PBEsol gives a 2D slab of ordered W0.5Mo0.5Te2 (+2.4% biaxial strain in its plane) a lowest zone-center optical phonon frequency (negative if imaginary) of 69.82 1/cm.
PET-OMAD-S (machine-learned potential) gives Ta2As3 (space group Pnma) a lowest zone-center optical phonon frequency (negative if imaginary) of 11.04 1/cm.
PET-OMAD-S (machine-learned potential) gives BePbSSe (space group P3m1, no. 156) a lowest zone-center optical phonon frequency (negative if imaginary) of 41.25 1/cm.
EAM (force field) predicts that W2PtNi (space group Pmmm, no. 47) has a lowest zone-center optical phonon frequency (negative if imaginary) of 33.72 1/cm.
PBE predicts that layered hexagonal aluminum nitride (+2.4% uniaxial strain along [0001], other dimensions held) (remark: doubtful) has a lowest zone-center optical phonon frequency (negative if imaginary) of -136.3 1/cm.
r2SCAN predicts that SnSi2 (space group I-4m2) has a lowest zone-center optical phonon frequency (negative if imaginary) of 69.47 1/cm.
EAM (force field) gives FePtNi2 (space group Fm-3m, no. 225) a lowest zone-center optical phonon frequency (negative if imaginary) of 189.4 1/cm.
MACE-MPA-0 (machine-learned potential) predicts that CaCdAsI (space group P-6m2, no. 187) has a lowest zone-center optical phonon frequency (negative if imaginary) of -58.52 1/cm.
PET-OMAD-S (machine-learned potential) gives 2H-silicon (+0.5% biaxial strain in the (10-10) plane) a lowest zone-center optical phonon frequency (negative if imaginary) of 86.02 1/cm.
SevenNet-l3i5 (machine-learned potential) predicts that PtNiGe (space group P63/mmc) has a lowest zone-center optical phonon frequency (negative if imaginary) of -84.99 1/cm.
PBEsol gives ordered Sc0.5Al0.5N (space group P4/mmm, no. 123) (+1.5% shear strain between [100] and [001]) a lowest zone-center optical phonon frequency (negative if imaginary) of 188.6 1/cm.
r2SCAN gives TlBiS2 (space group R-3m) (-3.6% uniaxial strain along [11-20]) a lowest zone-center optical phonon frequency (negative if imaginary) of 38.77 1/cm.
PET-OMat-S (machine-learned potential) predicts that LiScCoH5 (space group P4/nmm) (+1.5% biaxial strain in the (001) plane) has a lowest zone-center optical phonon frequency (negative if imaginary) of 109.5 1/cm.
PBEsol gives Sc2O3 (space group P-3m1) a lowest zone-center optical phonon frequency (negative if imaginary) of 186.9 1/cm, an average ε_∞ of 5.195, a zero-frequency electronic refractive index (directional average) of 2.279 and a refractive index difference n_e − n_o of -0.108. In the lab, Sc2O3 (Ia-3) shows an electronic permittivity of 4 (square of refractive index) and a refractive index of 1.9943 (single crystal, at 589.3 nm, small-prism refractometry).
PBE gives ZnSc2O4 spinel a lowest zone-center optical phonon frequency (negative if imaginary) of 111.5 1/cm, an average ε_∞ of 4.500, a zero-frequency electronic refractive index (directional average) of 2.121 and a refractive index difference n_e − n_o of 0.000.
PBEsol predicts that In4PAs2Sb (space group Pm) has a lowest zone-center optical phonon frequency (negative if imaginary) of 32.30 1/cm.
PBE gives indium phosphide (InP) (space group P63mc, no. 186) (at 10 GPa) a lowest zone-center optical phonon frequency (negative if imaginary) of 34.88 1/cm.
PET-MAD-S 1.6 (machine-learned potential) predicts that ordered AlAs0.5Sb0.5 (space group P-4m2, no. 115) (-1% uniaxial strain along [110]) has a lowest zone-center optical phonon frequency (negative if imaginary) of 82.35 1/cm.
SevenNet-l3i5 (machine-learned potential) gives Pb2SrInO6 (space group Fm-3m, no. 225) a lowest zone-center optical phonon frequency (negative if imaginary) of -210.4 1/cm.
PBE predicts that silicon carbide (SiC) (space group P3m1, no. 156) (+1.5% biaxial strain in the (0001) plane, other dimensions held) has a lowest zone-center optical phonon frequency (negative if imaginary) of 164.5 1/cm and an average ε_∞ of 7.166. Experiment gives unstrained SiC (phase not stated) an electronic permittivity of 6.52 (300 K).
PET-OMat-S (machine-learned potential) predicts that Ta4InAlC2 (space group P-6m2, no. 187) has a lowest zone-center optical phonon frequency (negative if imaginary) of 55.39 1/cm.
PBEsol gives LuCuS2 (space group P3m1, no. 156) a lowest zone-center optical phonon frequency (negative if imaginary) of 87.17 1/cm.
MACE-MPA-0 (machine-learned potential) gives rhodium(III) sulfide (Rh2S3) (space group R-3c, no. 167) a lowest zone-center optical phonon frequency (negative if imaginary) of 94.41 1/cm.
LDA gives ordered Si0.5Ge0.5 (space group R-3m, no. 166) (+3% biaxial strain in the (10-10) plane, other dimensions held) a lowest zone-center optical phonon frequency (negative if imaginary) of 88.56 1/cm.
PET-OMat-S (machine-learned potential) predicts that TaVCo2 (space group P4/mmm, no. 123) has a lowest zone-center optical phonon frequency (negative if imaginary) of 112.5 1/cm.
PBE+D3(BJ) predicts that magnesium tin nitride (MgSnN2) (space group P3m1, no. 156) has a lowest zone-center optical phonon frequency (negative if imaginary) of 126.2 1/cm.
MACE-MPA-0 (machine-learned potential) predicts that spinel MgNi2O4 has a lowest zone-center optical phonon frequency (negative if imaginary) of -113.9 1/cm.
PBE+D3(BJ) gives PbCl2-type barium iodide a lowest zone-center optical phonon frequency (negative if imaginary) of 25.89 1/cm, an average ε_∞ of 4.457 and a zero-frequency electronic refractive index (directional average) of 2.111.
MACE-MPA-0 (machine-learned potential) predicts that Sr2ZrPbO6 (space group Pmm2) has a lowest zone-center optical phonon frequency (negative if imaginary) of -36.52 1/cm.
MACE-MPA-0 (machine-learned potential) predicts that Ge2PbC3 (space group P3m1, no. 156) (remark: doubtful: it relaxed to a cell whose proportions differ from the given one's by over 8%) has a lowest zone-center optical phonon frequency (negative if imaginary) of 56.77 1/cm.
PBEsol predicts that B1 niobium carbide (-1.6% biaxial strain in the (001) plane) has a lowest zone-center optical phonon frequency (negative if imaginary) of 519.9 1/cm.
PET-MAD-S 1.6 (machine-learned potential) predicts that Li3AuF4 (space group I4/mmm, no. 139) has a lowest zone-center optical phonon frequency (negative if imaginary) of -169.4 1/cm.